Computed values

Calculations on ordered Na0.8Cs0.2I (Immm) with r2SCAN (remark: without LO-TO splitting) yield a highest optical phonon frequency at Γ of 158 cm⁻¹.
Calculations on AgPt (Pmmn) with HSE06 (remark: doubtful) yield a formation enthalpy of -0.05 eV per atom.
With PBEsol, we obtain for V5Pd (Cmmm) a D(E) averaged from about 0.2 eV below to about 0.2 eV above EF of 0.903 states/eV per atom, a Hill shear modulus of 79.37 GPa, a Young's modulus E in the Hill approximation of 211.1 GPa, a polycrystalline Poisson's ratio ν (Hill average) of 0.330, a vL (polycrystal) of 6.412 km/s and a transverse wave speed cT in a polycrystalline solid of 3.232 km/s.
With PBEsol, we obtain for GeNiTi (P-62m) a D(E) averaged from about 0.2 eV below to about 0.2 eV above EF of 0.661 states/eV per atom, a Hill shear modulus of 86.77 GPa, a Young's modulus E in the Hill approximation of 223.5 GPa, an elastic stiffness constant C11 of 272.5 GPa, an elastic stiffness constant C12 of 118.7 GPa and an elastic stiffness constant C13 of 133.9 GPa.
With optB88-vdW, we obtain for FeO3Pb (Pm-3m) a volume per atom of 11.5 Å³/atom.
With r2SCAN, we obtain for CuPd2Ta (I4/mmm) a phonon contribution to the basal-plane electrical resistivity at room temperature of 29.51 micro-ohm cm, a phonon contribution to the c-axis resistivity at room temperature of 46.65 micro-ohm cm, an electron-phonon coupling parameter of 0.234 and an electronic mean free path ℓ at room temperature of 9.571 nm.
Calculations on AsBi3Nb3Ta (Pmm2) (-1.2% axial strain in the [010] direction) with r2SCAN yield a theoretical bandgap energy of 0.00 eV.
Calculations on S3Se5Sn3Ti (P3m1) with r²SCAN+rVV10 yield a lowest q = 0 optical phonon frequency ν_opt (minus sign if imaginary) of 15.55 cm⁻¹.
Calculations on ordered Al0.25In0.75Sb (P-43m) with r2SCAN yield a theoretical density of 5.298 g/cm^3, an avg. NN distance rNN of 2.748 angstrom, a cell parameter a of 6.456 angstrom, an average distance between In and its 4 nearest neighbours of 2.829 angstrom and an average distance between Al and its 4 nearest neighbours of 2.699 angstrom.
Calculations on AlGaInN3 (Pmm2) with HISS yield a theoretical bandgap energy of 3.13 eV.
With MACE-MPA-0 (machine-learned potential), we obtain for MoTa10V (I4/mmm) a formation enthalpy of -0.02 eV per atom.
With SevenNet-0 (machine-learned potential), we obtain for Cu3Pt (Pm-3m) (+1.2% isotropic strain within the (001) plane) a lowest q = 0 optical phonon frequency ν_opt (minus sign if imaginary) of 105.0 cm⁻¹.
Calculations on Mn3SnGe2 (P6/mmm) with HSE06 yield a total magnetic moment per atom of 1.45 Bohr magnetons per atom.
With LDA, we obtain for HgMg3TeSe3 (R3m) a me* of 0.12 m₀.
Calculations on Na2TlPSe4 (I-42m) with HSE12s yield a lowest q = 0 optical phonon frequency ν_opt (minus sign if imaginary) of 25.44 cm⁻¹.
With PBEsol, we obtain for Cs5K3S2Se2 (Cm) (+1.2% axial strain in the [100] direction) a lowest q = 0 optical phonon frequency ν_opt (minus sign if imaginary) of 34.83 cm⁻¹, a one-third of the trace of the high-frequency dielectric tensor of 3.546 and a n_avg (long-wavelength limit, mean over directions) of 1.883.
With HSE06, we obtain for Al3Ni2Ru (P-3m1) a formation enthalpy of -0.76 eV per atom.
Calculations on BAl2N3 (Cc) (-1% biaxial strain in the (100) plane) with r2SCAN yield a largest N–ligand distance in the first coordination shell of 1.909 angstrom and an out-of-plane strain normal to (100) of 0.332 %.
With r²SCAN+rVV10, we obtain for iron diantimonide (FeSb2) (I4/mcm) a total magnetic moment per atom of 0.87 Bohr magnetons per atom.
Calculations on FeInMn2 (P4/mmm) with PBEsol+SOC yield a theoretical bandgap energy of 0.00 eV.
With TPSS, we obtain for GaHf2Sb3 (P-4m2) a theoretical bandgap energy of 0.00 eV.
Calculations on Rb2CrF5 (P4/mmm) (+1.5% biaxial strain in the (001) plane) with r2SCAN yield a volume per atom of 19.2 Å³/atom. Measurements on unstrained Rb2CrF5 (Pnma) find a volume of 16.11 Å³/atom (diffraction).
Calculations on BHfSTi (R3m) with PBEsol yield a formation enthalpy of -1.14 eV per atom.
Calculations on BaPdSnSi2 (I4mm) (+1.5% shear strain between [001] and [110]) with WC yield a D(E) averaged from about 0.2 eV below to about 0.2 eV above EF of 0.367 states/eV per atom.
Calculations on B4TaY (P6/mmm) (lattice fixed to that of YVB4) with r2SCAN yield a D(E) averaged from about 0.2 eV below to about 0.2 eV above EF of 0.137 states/eV per atom, a Drude ħω_p (rms average over x, y and z) of 4.806 eV, a basal-plane Drude plasma energy ħω_p of 5.253 eV, an intraband plasma energy for polarisation parallel to the c axis of 3.755 eV, a product of resistivity and electron mean free path, averaged over directions of 18.01 10⁻¹⁶ Ω m² and a ρλ figure of merit for basal-plane transport of 15.03 10⁻¹⁶ Ω m².
With HSE06, we obtain for Be2Zn2SeS3 (C2) a theoretical bandgap energy of 3.87 eV.
With PBEsol, we obtain for AlB2N3 (Imm2) (+2% isotropic strain within the (010) plane) a volume per atom of 7.5 Å³/atom.
With r²SCAN+SOC, we obtain for BaGaSnZn2 (I4mm) a formation enthalpy of -0.43 eV per atom.
Calculations on CuInSSe (I212121) with r2SCAN yield a cell parameter a of 5.653 angstrom, a b-axis lattice constant of 5.662 angstrom, a lattice constant c of 11.41 angstrom, a theoretical density of 5.263 g/cm^3 and an avg. NN distance rNN of 2.386 angstrom.
With HSE06, we obtain for CoO2Se2Sr2Zn (P3m1) (remark: not the ground state; without LO-TO splitting) a highest optical phonon frequency at Γ of 629 cm⁻¹.
Calculations on NTa2Ti (P4/nmm) (lattice fixed to that of TiV2N) with PBEsol yield an intrinsic resistivity at 300 K of 15.5 micro-ohm cm.
With PBEsol, we obtain for IrRhW2 (P4/mmm) a product of resistivity and electron mean free path, averaged over directions of 8.207 10⁻¹⁶ Ω m², a ρλ figure of merit for basal-plane transport of 7.238 10⁻¹⁶ Ω m², a ρ0λ along c of 11.21 10⁻¹⁶ Ω m², a polycrystalline Poisson's ratio ν (Hill average) of 0.267, a vL (polycrystal) of 5.608 km/s and a transverse wave speed cT in a polycrystalline solid of 3.161 km/s.